Calculated properties

Crystal	Space group	measured	Theory	Remark	Result
Ba$_5$In$_4$S$_7$Te$_4$	Imm2	a = 4.376, b = 39.11, c = 7.345 Å (293 K, diffraction, on the paper's own axes)	vdW-DF3-opt2	-	lattice constant a 4.384 Å; lattice constant b 38.954 Å; lattice constant c 7.334 Å
Cu$_2$Mg	Fd$\bar{3}$m	a = 7.05 Å (cubic Laves, Cu2Mg type)	rVV10	-	lattice constant a 7.073 Å
zinc tin antimonide (ZnSnSb$_2$)	I$\bar{4}$2d	a = 6.273, c = 12.546 Å (chalcopyrite, 298 K)	HSEsol	-	lattice constant a 6.251 Å; lattice constant c 12.544 Å
CsHgSe$_3$Y	Cmcm	a = 4.223, b = 15.839, c = 10.997 Å (153 K, diffraction, on the paper's own axes)	PBE+D3	-	lattice constant a 4.222 Å; lattice constant b 15.906 Å; lattice constant c 10.991 Å
praseodymium dihydride (PrH$_2$)	Fm$\bar{3}$m	a = 5.515 Å (face-centred cubic)	optB88-vdW	-	lattice constant a 5.549 Å
tungsten (W)	-	a = 3.16 Å (powder, Debye-Scherrer X-ray diffraction)	vdW-DF2	-	lattice constant a 3.241 Å
hcp Tm	P63/mmc	a = 3.538, c = 5.558 Å (hcp)	revPBE+D3	-	lattice constant a 3.513 Å; lattice constant c 5.456 Å
BiO(IO3)	Pca21	a = 5.658, b = 11.039, c = 5.748 Å (296 K, diffraction, on the paper's own axes)	r2SCAN+rVV10	-	lattice constant a 5.621 Å; lattice constant b 11.016 Å; lattice constant c 5.702 Å
As$_3$Sn$_4$	R$\bar{3}$m	a = 4.09, c = 36.06 Å (laitakarite type)	rev-vdW-DF2	-	lattice constant a 4.128 Å; lattice constant c 36.455 Å
Rh$_3$Ti	Pm$\bar{3}$m	a = 3.845 Å (AuCu3 type)	DFT-PBE	-	lattice constant a 3.848 Å
willemite (zinc silicate)	-	a = 13.971, c = 9.334 Å (willemite)	revPBE	-	lattice constant a 14.234 Å; lattice constant c 9.477 Å
Ag$_2$KS$_3$Sb	P$\bar{1}$	-	RPBE	-	lattice constant a 7.017 Å; lattice constant b 9.825 Å; lattice constant c 11.369 Å; cell angle α 91.74 degrees; cell angle β 92.07 degrees; cell angle γ 89.81 degrees
monoclinic copper(II) fluoride	-	a = 3.294, b = 4.568, c = 5.358 Å (4.2 K, neutron powder diffraction, on the paper's own axes)	r2SCAN+rVV10	-	lattice constant a 3.311 Å; lattice constant b 4.507 Å; lattice constant c 5.289 Å; cell angle β 120.91 degrees
YAg2	I4/mmm	a = 3.701, c = 9.201 Å (MoSi2 type)	r2SCAN0	-	lattice constant a 3.721 Å; lattice constant c 9.203 Å
α-lithium metaborate	-	a = 5.853, b = 4.346 Å (monoclinic, infinite BO2 chains, single crystal, P2_1/c setting, single-crystal XRD, on the paper's own axes)	optB88-vdW	-	lattice constant a 5.852 Å; lattice constant b 4.385 Å; lattice constant c 6.390 Å; cell angle β 115.30 degrees
CsCl-type GaRh	-	a = 3.01 Å (CsCl type)	DFT-PBEsol	-	lattice constant a 2.996 Å
CuHgO$_6$Se$_2$	P2$_1$/c	-	revTPSS	-	lattice constant a 7.592 Å; lattice constant b 10.695 Å; lattice constant c 7.439 Å; cell angle β 94.58 degrees
perovskite praseodymium scandate	-	a = 5.78, b = 8.025, c = 5.608 Å (diffraction, on the paper's own axes)	DFT-HSE06	-	lattice constant a 5.805 Å; lattice constant b 8.041 Å; lattice constant c 5.606 Å
B1 strontium telluride	-	a = 6.659 Å (powder, X-ray diffraction)	HSEsol	-	lattice constant a 6.624 Å
C14 Mn$_2$Nb	-	a = 4.89, c = 7.997 Å (C14 Laves, MgZn2-type, 300 K, single crystal XRD)	revPBE	-	lattice constant a 4.846 Å; lattice constant c 7.972 Å
rhombohedral bismuth selenide	-	a = 4.14, c = 28.7 Å (tetradymite, 298 K)	r2SCAN+rVV10	-	lattice constant a 4.144 Å; lattice constant c 29.347 Å
B2 ScPt	Pm-3m	a = 3.27 Å (diffraction)	PBE0	-	lattice constant a 3.287 Å
monoclinic zirconia	-	a = 5.151, b = 5.212, c = 5.317 Å (high-resolution neutron powder diffraction, on the paper's own axes)	HSEsol	-	lattice constant a 5.110 Å; lattice constant b 5.180 Å; lattice constant c 5.269 Å; cell angle β 99.49 degrees
tetraindium triselenide (In$_4$Se$_3$)	Pnnm	a = 15.297, b = 12.308, c = 4.081 Å (orthorhombic layered, X-ray diffraction, on the paper's own axes)	rev-vdW-DF2	-	lattice constant a 12.414 Å; lattice constant b 15.318 Å; lattice constant c 4.148 Å
potassium triniobate (KNb$_3$O$_8$)	Cmcm	a = 3.799, b = 21.16, c = 8.903 Å (diffraction, on the paper's own axes)	optB86b-vdW	-	lattice constant a 3.809 Å; lattice constant b 21.275 Å; lattice constant c 8.954 Å
C54 titanium disilicide	-	a = 4.8, b = 8.268, c = 8.552 Å (diffraction, on the paper's own axes)	AM05	-	lattice constant a 4.745 Å; lattice constant b 8.138 Å; lattice constant c 8.505 Å
B$_3$Cd$_4$LuO$_{10}$	Cm	-	AM05	-	lattice constant a 7.910 Å; lattice constant b 15.712 Å; lattice constant c 3.450 Å; cell angle β 99.73 degrees
AuEuSb	P6$_3$/mmc	a = 4.669, c = 8.486 Å (diffraction)	HSE06+D3	-	lattice constant a 4.647 Å; lattice constant c 8.132 Å
rutile-type manganese(II) fluoride	-	a = 4.87, c = 3.28 Å (rutile)	r2SCAN+D3	D3 may have made this false	lattice constant a 4.851 Å; lattice constant c 3.287 Å
ErSi	Cmcm	a = 4.19, b = 10.35, c = 3.78 Å (diffraction, on the paper's own axes)	revPBE+D3	-	lattice constant a 4.171 Å; lattice constant b 10.291 Å; lattice constant c 3.747 Å
MoSi2-type Hf2Cu	I4/mmm	a = 3.164, c = 11.153 Å (C11b)	vdW-DF-cx	-	lattice constant a 3.141 Å; lattice constant c 11.010 Å
C15 CePt$_2$	-	a = 7.73 Å (polycrystal, X-ray diffraction)	optB88-vdW	-	lattice constant a 7.777 Å